HSE06 hybrid DFT run on Ag2 Hg1 S4 Sn1 in I-42m, +0.5% strain applied along the [001] axis finished: calculated smallest valence-to-conduction band gap at the same k-point = 1.016 eV, ΔE vs. the undeformed cell = 0.058 meV/atom, σ (uniaxial, tension positive) = 0.151 GPa [observed: unstrained Ag2 Hg1 S4 Sn1 (wurtzite-stannite, Pmn21): band gap = 1.32 eV]
DFT (PBEsol) run on CaMnSi2O6 in R-3, -3% uniaxial strain along [11-20], other dimensions held (remark: doubtful: two programs disagree under PBEsol) finished: ΔE vs. the undeformed cell = 6.570 meV/atom
HSE06 hybrid DFT run on Ba4PdPt3Te4 in C2 finished: volume per atom = 29.1 Å3/atom
r²SCAN+rVV10 run on Hf1 Mn1 Ni1 Ti1 in P4mm finished: volume per atom = 14.3 Å3/atom
MS0 run on L12 Pt3Sn in Pm-3m, -2% biaxial strain in the (001) plane finished: mean density of states in a window of roughly ±0.2 eV centred on E_F = 0.288 states/eV per atom, avg. Fermi velocity v_F = 3.481 10⁵ m/s, ΔE vs. the undeformed cell = 14.34 meV/atom, average of the two in-plane principal stresses (tension taken as positive) = -6.964 GPa
r²SCAN+D3(BJ)-ATM+SOC run on In1 S3 Sc1 in Cmc21 finished: ΔE_f = -1.52 eV per atom
DFT (PBEsol) run on Pd3 Pt1 Sr2 in R-3m, biaxial ε_∥ = +1.6%, (10-10) plane (remark: without LO-TO splitting) finished: highest-frequency Γ mode without LO–TO splitting = 216 cm^-1
r2SCAN meta-GGA run on kesterite CZTS, -4.5% strain applied along the [001] axis finished: minimum optical phonon frequency ω_min at the Γ point (imaginary modes negative) = 74.13 cm^-1, directionally averaged lattice thermal conductivity κ_L at 300 K = 9.563 W/mK, lattice thermal conductivity perpendicular to the c axis at 300 K = 9.668 W/mK, lattice thermal conductivity κ_L along c at 300 K = 9.354 W/mK, Tr(κ_L)/3 at 300 K with zero isotopic mass variance = 9.671 W/mK [observed: unstrained Cu2ZnSnS4 (I-4): thermal conductivity = 4.72 W/(m K) (300 K), thermal conductivity = 5.1 W/(m K) (single crystal, 295 K, 3-omega method)]
DFT (PBEsol) run on Ru1 Zr2 in P-3m1, using the Ta2Ru cell parameters finished: calculated E_gap = 0.00 eV
HSE06 hybrid DFT run on Mg1 O2 Sr1 in P4/nmm, using the BaMgO2 cell parameters finished: calculated E_gap = 4.14 eV
DFT (PBEsol) run on Li6 S2 Se1 in I4/mmm finished: ΔE_f = -1.32 eV per atom
HSE06 hybrid DFT run on Ta6O in C2/m, +2.4% biaxial strain in the (001) plane finished: mean density of states in a window of roughly ±0.2 eV centred on E_F = 0.388 states/eV per atom, ΔE vs. the undeformed cell = 18.79 meV/atom, average of the two in-plane principal stresses (tension taken as positive) = 7.592 GPa